Computed values

Ag8Ge (I4/mmm) / DFT-r2SCAN / computed bandgap energy: 0.00 eV
AgCd2GaSe4 (I-42m), at the lattice parameters of AgCd2InSe4 / DFT-r2SCAN / mean nearest-neighbor separation: 2.554 Å / average Ga-site bond length (4 nearest neighbors): 2.459 Å
In2Se (C2/m) / vdW-DF3-opt1 / computed bandgap energy: 0.00 eV
Ba4CoCuO6 (C2/m) / DFT-PBEsol / density of states within about 0.4 eV of the Fermi energy: 0.359 states/eV per atom / spin polarisation in the vicinity of the Fermi level: -81.00 % / maximum spin magnetic moment on a single atom: 1.498 Bohr magnetons
SrPbF6 (P312) / DFT-r2SCAN / lowest zone-center optical phonon frequency (negative if imaginary): 48.91 cm-1 / relative permittivity εr (electronic contribution, averaged over directions): 2.131 / polarization-averaged long-wavelength refractive index: 1.460 / birefringence (ne − no): 0.030
RbCsMgBrCl3 (I4mm) / r2SCAN+D3(BJ) (remark: doubtful: it includes the strain energy of another functional's geometry) / heat of formation: -2.28 eV atom⁻¹
Cd2HgZn3S6 (P3m1) / DFT-HSE06 (remark: doubtful: it includes the strain energy of another functional's geometry) / heat of formation: -0.72 eV atom⁻¹
ZrClBr2 (Ama2) / r2SCAN+rVV10 (remark: doubtful: it includes the strain energy of another functional's geometry) / heat of formation: -1.91 eV atom⁻¹
L12 Pt3In, (111) biaxial strain, ε∥ = +1.6%, ε⊥ = 0 / HISS / lowest zone-center optical phonon frequency (negative if imaginary): 99.15 cm-1
AuCuGa2Te3Se (Cm) / HISS / average electron effective mass: 0.08 m0
LaCoNiP2 (I-4m2) / DFT-r2SCAN / net spin moment: 0.34 μB/atom
Al3B2Sb5 (R3m) / PET-MAD-S 1.6 (machine-learned potential) / orientation-averaged phonon thermal conductivity at room temperature: 27.73 W m⁻¹ K⁻¹ / 300 K lattice thermal conductivity (LTC) transverse to the c axis: 31.01 W m⁻¹ K⁻¹ / isotopically pure lattice thermal conductivity κ_pure at room temperature, averaged over x, y and z: 28.91 W m⁻¹ K⁻¹
SnPtS2TeSe (C2/m) / r2SCAN+rVV10 / computed bandgap energy: 0.62 eV
Ga4NP2Sb (P3m1), +1% uniaxial strain along [1-100] / DFT-r2SCAN / mean transverse strain ε_trans: -0.332 %
1T-TaS2, [11-20] axis strained uniaxially by +2.4% / r2SCAN+D3(BJ) / unit-cell parameter a: 3.370 Å / lattice constant c: 5.901 Å / density ρ: 6.915 g/cm3 / mean nearest-neighbor separation: 2.462 Å / minimum distance from S to its nearest neighbors: 2.462 Å / maximum first-shell bond length around sulfur: 2.474 Å [expt.: unstrained TaS2 (1s, P-3m1): density 7.1 g/cm³ (pycnometry); unstrained TaS2 (α, CdI2 type, P-3m1): a = 3.35, c = 5.86 Å]
Sc2LaNi (P4mm) / DFT-PBEsol / mean atomic volume: 22.3 Å³ per atom
LuScIn2N4 (R-3m) / DFT-PBEsol / bulk modulus B0: 189 GPa
RhCu2 (Immm) / DFT-r2SCAN / computed bandgap energy: 0.00 eV
Hf3W2 (R-3m) / DFT-HSE06 / heat of formation: 0.09 eV atom⁻¹
ordered AlP0.5Sb0.5 (R3m) / revM06 / computed min. direct gap: 2.329 eV
CaPtCuGe2 (I-4m2) / MS-PBEl / mean atomic volume: 18.3 Å³ per atom
MgCd2ZnO4 (Pmm2) / DFT-PBEsol / heat of formation: -1.51 eV atom⁻¹
Ba5SrO2Se4 (C2/m) / DFT-HSE06 / lowest zone-center optical phonon frequency (negative if imaginary): 37.51 cm-1
Cs2LuAgBr6 (Fm-3m) / DFT-r2SCAN / computed min. direct gap: 4.064 eV
Na2AlGaSe4 (I-42m) / DFT-PBEsol / mean atomic volume: 22.4 Å³ per atom
rhombohedral Ni3C, [11-20] axis strained uniaxially by -1% / DFT-r2SCAN / unit-cell parameter a: 4.556 Å / lattice constant c: 12.86 Å / density ρ: 8.168 g/cm3 / mean nearest-neighbor separation: 1.863 Å / minimum distance from Ni to its nearest neighbors: 1.862 Å / maximum first-shell bond length around nickel: 1.868 Å [expt.: unstrained Ni3C (R-3c): a = 4.553, c = 12.92 Å; unstrained Ni3C (trigonal, R-3c): density 7.957 g/cm³]
KTaAs2 (I-42d) / DFT-PBEsol (remark: doubtful: the cell is unstable against strain in DFT) / C11: 41.09 GPa / C12: 18.23 GPa / C13: 17.16 GPa / C33: 19.49 GPa / C44: -8.35 GPa
Ca3Nb2O8 (R-3m) / evGW0@r2SCAN / computed bandgap energy: 6.04 eV
Al3NP2 (Imm2), at a pressure of 10 GPa / DFT-HSE06 / computed min. direct gap: 0.763 eV
RuPt4 (I4/m) / DFT-PBEsol / bulk modulus B0: 301 GPa
Mg2GeO4 (P-3m1), at the lattice parameters of Mg2SiO4 / DFT-PBEsol (remark: without LO-TO splitting) / highest-frequency Γ mode without LO–TO splitting: 843 cm-1 [expt.: unstrained Mg2GeO4 (Fd-3m): highest zone-centre phonon 777 cm⁻¹ (powder, Raman)]
CuHg2GaTe4 (I-4) / DFT-HSE06 / computed min. direct gap: 0.544 eV